* tetragonal lead zirconium titanium oxide Pb2ZrTiO6 (P4mm), +0.5% uniaxial strain along [110]: GGA-PBE unit cell dimension a 5.678 Å, lattice constant c 4.412 Å, density 7.581 g/cc, mean nearest-neighbor separation 2.045 Å, longest Zr bond length in the first coordination shell 2.108 Å, average Poisson strain -0.350 %
* rhombohedral O6SiSnZn2 (R3): GGA-PBE unit cell dimension a 5.135 Å, lattice constant c 13.95 Å, density 5.841 g/cc, mean nearest-neighbor separation 1.892 Å, minimum distance from Si to its nearest neighbors 1.795 Å, longest Si bond length in the first coordination shell 1.875 Å
* YPb3 (Pm-3m), at 10 GPa: GGA-PBEsol unit cell dimension a 4.595 Å, density 12.16 g/cc, mean nearest-neighbor separation 3.249 Å, average distance from the Pb site to its 12 nearest neighbors 3.249 Å; vs observed: YPb3 (Pm-3m) at ambient pressure: a = 4.813 Å (experimental value quoted from Havinga et al. 1970)
* Al2InGaSe6 (R3), at 6 GPa: GGA-PBEsol unit cell dimension a 6.408 Å, lattice constant c 17.16 Å, density 5.817 g/cc, mean nearest-neighbor separation 2.484 Å, average distance from the Se site to its 4 nearest neighbors 2.560 Å
* hexagonal titanium molybdenum sulfide Ti3MoS8 (P-6m2): PBE+D3(BJ) unit cell dimension a 3.258 Å, lattice constant c 23.49 Å, density 3.814 g/cc, mean nearest-neighbor separation 2.416 Å, minimum distance from S to its nearest neighbors 2.411 Å, longest S bond length in the first coordination shell 2.423 Å
* GeF4 (I4/mmm), at 2 GPa: r2SCAN+D3(BJ) unit cell dimension a 3.752 Å, density 4.623 g/cc, mean nearest-neighbor separation 1.773 Å, average distance from the Ge site to its 6 nearest neighbors 1.819 Å; vs observed: GeF4 (I-43m) at ambient pressure: density = 3.148 g/cm³ (solid)
* trigonal ordered Mg0.25Zn0.75O (P3m1): GGA-PBEsol unit cell dimension a 3.251 Å, lattice constant c 20.73 Å, density 4.978 g/cc, mean nearest-neighbor separation 1.973 Å, minimum distance from Zn to its nearest neighbors 1.974 Å, longest Zn bond length in the first coordination shell 1.986 Å
* rhombohedral cadmium zinc tin oxide CdZnSn2O6 (R3), +0.5% biaxial strain in the (0001) plane: GGA-PBEsol unit cell dimension a 5.442 Å, lattice constant c 14.34 Å, density 6.923 g/cc, mean nearest-neighbor separation 2.070 Å, minimum distance from O to its nearest neighbors 2.048 Å, longest O bond length in the first coordination shell 2.300 Å
* Nb6AsP5 (Imm2), +0.8% uniaxial strain along [010]: GGA-PBEsol unit cell dimension a 3.334 Å, unit-cell edge length b 10.08 Å, lattice constant c 11.31 Å, density 6.876 g/cc, mean nearest-neighbor separation 2.519 Å, minimum distance from Nb to its nearest neighbors 2.486 Å
* rhombohedral CNbSiTa (R3m): r²SCAN unit cell dimension a 3.169 Å, lattice constant c 19.49 Å, density 9.226 g/cc, mean nearest-neighbor separation 2.319 Å, minimum distance from Nb to its nearest neighbors 2.190 Å, longest Nb bond length in the first coordination shell 2.190 Å
* trigonal gold copper antimonide Au3Cu5Sb8 (P-3m1), +2% biaxial strain in the (0001) plane: r²SCAN unit cell dimension a 4.365 Å, lattice constant c 20.72 Å, density 9.148 g/cc, mean nearest-neighbor separation 2.678 Å, minimum distance from Au to its nearest neighbors 2.628 Å, longest Au bond length in the first coordination shell 2.901 Å
* beta-Ag2Te (P21/c), +1.6% biaxial strain in the (010) plane: r²SCAN unit cell dimension a 8.123 Å, unit-cell edge length b 4.420 Å, lattice constant c 9.197 Å, density 8.132 g/cc, mean nearest-neighbor separation 2.900 Å, minimum distance from Te to its nearest neighbors 2.904 Å; vs observed: Ag2Te (monoclinic beta phase, P21/c): a = 8.162, b = 4.467, c = 8.973 Å (P21/c setting, on the paper's own axes); unstrained Ag2Te (hessite, monoclinic, P21/c): density = 8.4 g/cm³ (specific gravity of mineral)
* BiGeSbTe4, freestanding sheet: GGA-PBEsol unit cell dimension a 4.230 Å, mean nearest-neighbor separation 2.971 Å, distance between the outermost atomic planes 11.04 Å
* S4Se2Sn3, freestanding sheet, +0.75% uniaxial strain in its plane, at right angles to a shortest lattice vector: GGA-PBEsol unit cell dimension a 3.692 Å, unit-cell edge length b 19.30 Å, mean nearest-neighbor separation 2.598 Å, distance between the outermost atomic planes 3.259 Å, minimum distance from Sn to its nearest neighbors 2.567 Å, longest Sn bond length in the first coordination shell 2.702 Å
* tetragonal GeSbZr (P4/nmm): GGA-PBEsol unit cell dimension a 3.782 Å, lattice constant c 8.594 Å, density 7.718 g/cc, mean nearest-neighbor separation 2.822 Å, minimum distance from Zr to its nearest neighbors 2.861 Å, longest Zr bond length in the first coordination shell 3.099 Å
* tetragonal magnesium tin oxide MgSnO2 (P4mm): rev-vdW-DF2 unit cell dimension a 3.930 Å, lattice constant c 13.65 Å, density 4.136 g/cc, mean nearest-neighbor separation 2.102 Å
* NbZr3O8 (P-4m2): GGA-PBEsol unit cell dimension a 3.573 Å, lattice constant c 10.23 Å, density 6.286 g/cc, mean nearest-neighbor separation 2.067 Å, minimum distance from O to its nearest neighbors 2.044 Å, longest O bond length in the first coordination shell 2.593 Å
* Ag3Sb (Pmm2), +0.5% biaxial strain in the (001) plane: GGA-PBEsol unit cell dimension a 3.169 Å, unit-cell edge length b 4.707 Å, lattice constant c 5.072 Å, density 9.777 g/cc, mean nearest-neighbor separation 2.904 Å, minimum distance from Sb to its nearest neighbors 2.937 Å; vs observed: Ag3Sb (Pmm2): a = 2.979, b = 4.813, c = 5.215 Å (diffraction, on the paper's own axes); unstrained Ag3Sb (dyscrasite, Pmm2): density = 9.74 g/cm³
* BiSbS3 (C2), +1.2% biaxial strain in the (100) plane: GGA-PBE unit cell dimension a 10.32 Å, unit-cell edge length b 8.330 Å, lattice constant c 7.057 Å, density 4.832 g/cc, mean nearest-neighbor separation 2.537 Å, minimum distance from Bi to its nearest neighbors 2.613 Å
* tetragonal cesium sodium lanthanum chloride Cs2NaLaCl6 (P4/mmm): r²SCAN unit cell dimension a 7.749 Å, lattice constant c 5.601 Å, density 3.162 g/cc, mean nearest-neighbor separation 2.973 Å, minimum distance from Cs to its nearest neighbors 3.875 Å, longest Cs bond length in the first coordination shell 3.918 Å; vs observed: Cs2NaLaCl6 (elpasolite, Fm-3m): density = 3.26 g/cm³ (single crystal, Ce-doped)
* orthorhombic osmium antimonide OsSb2 (Pnnm), +1% uniaxial strain along [100]: r²SCAN unit cell dimension a 6.026 Å, unit-cell edge length b 6.706 Å, lattice constant c 3.231 Å, density 11.03 g/cc, mean nearest-neighbor separation 2.647 Å, minimum distance from Sb to its nearest neighbors 2.647 Å; vs observed: OsSb2 (Pnnm): a = 5.912, b = 6.653, c = 3.196 Å (diffraction, on the paper's own axes); unstrained OsSb2 (loellingite, Pnnm): density = 11.291 g/cm³
* orthorhombic BMnO4Sc (Pmc2_1): PBE+U unit cell dimension a 3.321 Å, unit-cell edge length b 9.677 Å, lattice constant c 9.710 Å
* rutile MgF2 (P42/mnm), -2% biaxial strain in the (001) plane: GGA-PBE unit cell dimension a 4.590 Å, lattice constant c 3.125 Å, density 3.142 g/cc, mean nearest-neighbor separation 1.971 Å, minimum distance from Mg to its nearest neighbors 1.971 Å, longest Mg bond length in the first coordination shell 2.017 Å; vs observed: unstrained MgF2 (P42/mnm): density = 3.148 g/cm³ (theoretical density); unstrained MgF2 (rutile, P42/mnm): a = 4.62, c = 3.05 Å
* tetragonal Br2Ca4NSb (I-4m2), at 3 GPa: GGA-PBEsol unit cell dimension a 5.693 Å, lattice constant c 11.98 Å, density 3.898 g/cc, mean nearest-neighbor separation 2.648 Å, minimum distance from Br to its nearest neighbors 2.847 Å, longest Br bond length in the first coordination shell 3.036 Å